Calculations on PdS (space group P6_3/mmc) with MACE-MPA-0 (machine-learned potential) yield a volume per atom of 17 Å³ per atom. As measured, PdS (P42/m) has a volume of 17.07 Å³/atom (diffraction).